Computed values

Task: estimate the DFT-r2SCAN result for K2Li(NH2)3 in #84.
Answer: volume 11.4 Å³/atom
Experiment gives it a volume of 11.52 Å³/atom (diffraction).

Task: estimate the DFT-r2SCAN result for hexagonal diamond Si in P63/mmc.
Answer: volume 20.2 Å³/atom
When Si (Fd-3m) is measured, the volume is 20.02 Å³/atom (diffraction).

Task: estimate the DFT-r2SCAN result for LiYS2 in #166.
Answer: volume 20.4 Å³/atom

Task: estimate the DFT-r2SCAN result for TiRu3O8 in #71.
Answer: volume 10.6 Å³/atom

Q: What does DFT-r2SCAN give for Ti2GeO6 in #136?
A: The volume is 10.1 Å³/atom.

Task: estimate the DFT-r2SCAN result for AgZnGaF6 in #163.
Answer: volume 13.6 Å³/atom

Q: What does DFT-r2SCAN give for epsilon-NbN in P63/mmc?
A: The volume is 10.9 Å³/atom.
Experiment gives NbN (Fm-3m) a volume of 10.52 Å³/atom (diffraction).

Q: What does DFT-r2SCAN give for Ba2NdAlO5 in #4?
A: The volume is 16.8 Å³/atom.

Q: What does DFT-r2SCAN give for Ag6SnF12 in #148?
A: The volume is 15.1 Å³/atom.

Task: estimate the r²SCAN+rVV10 result for W2MoTe2Se4 in P-6m2.
Answer: volume 22.9 Å³/atom

Q: What does DFT-r2SCAN give for BaSr(SO4)2 in #164?
A: The volume is 17.0 Å³/atom.

Q: What does r²SCAN+rVV10 give for ordered Hg0.2Cd0.8Te in #160?
A: The volume is 34.6 Å³/atom.

Q: What does r²SCAN+rVV10 give for CsSn2Br5 in #140?
A: The volume is 33.8 Å³/atom.
Experimentally, it has a volume of 34.36 Å³/atom (diffraction).

Q: What does DFT-r2SCAN give for LuBi2O4I in #123?
A: The volume is 18.2 Å³/atom.
In the lab, LuBi2O4I (P4/mmm) shows a volume of 17.89 Å³/atom (diffraction).

Q: What does DFT-r2SCAN give for silica (SiO2) in #182?
A: The volume is 15.7 Å³/atom.
When SiO2 (P3221) is measured, the volume is 12.55 Å³/atom (diffraction).

Q: What does r²SCAN+U give for SrNiTeO6 in #149?
A: The volume is 13.2 Å³/atom.